First-principles data

Calculations on MgSe2 (C2/m) with HSE06 hybrid DFT (remark: doubtful: it relaxed to a cell whose proportions differ from the given one's by over 8%) yield a volume per atom of 24.7 A^3/atom.
Calculations on tetragonal ordered W0.75Mo0.25 (P4/nmm) with DFT (PBEsol) (remark: doubtful) yield an average DOS within approximately ±0.2 eV of the Fermi level of 0.467 states/eV per atom.
With DFT (PBEsol), we obtain for rhombohedral Cd3Mg2SSe4 (R3m) (+1.5% (0001) biaxial strain, out-of-plane dimension fixed) (remark: doubtful) an εs of 9.6.
Calculations on chalcostibite CuSbS2 (Pnma) (-1.6% biaxial strain in the (001) plane) with r²SCAN+D3(BJ)-ATM yield a strain energy of 3.761 meV/atom and an average in-plane normal stress (+ tensile, − compressive) of -1.864 GPa.
With r²SCAN+SOC, we obtain for In2B4As3Bi3 (P3m1) (on the lattice of In2B4As3Sb3) an average DOS within approximately ±0.4 eV of the Fermi level of 0.060 states/eV per atom.
Calculations on tetragonal rutile O2Sn ((100) in-plane biaxial strain of +0.75%) with DFT (PBEsol) yield a calculated Eg of 0.80 eV. As measured, unstrained O2Sn (P42/mnm) has a band gap of 3.6 eV (300 K, optical).
Calculations on tetragonal HfN4TiZr2 (I4/mmm) with DFT-LDA yield an average DOS within approximately ±0.2 eV of the Fermi level of 0.359 states/eV per atom.
With DFT (PBEsol), we obtain for orthorhombic Cr2MoSi (Ama2) a bulk modulus B of 263 GPa.
With HSE06 hybrid DFT, we obtain for orthorhombic Al3As3GaSb (Pmm2) a volume per atom of 24.4 A^3/atom.
With HSE06 hybrid DFT, we obtain for orthorhombic AsBGaSb (I212121) a frequency of the highest optical mode at Γ in the computed cell of 592.5 cm⁻¹.
Calculations on tetragonal CsFH2Sr (P4/mmm) with SOGGA yield a ΔEf of -1.37 eV atom⁻¹.
Calculations on orthorhombic Ir2O8TiV (Immm) with SevenNet-0 (machine-learned potential) (remark: without LO-TO splitting) yield a highest phonon wavenumber at q = 0 (without LO–TO splitting) of 672 cm⁻¹.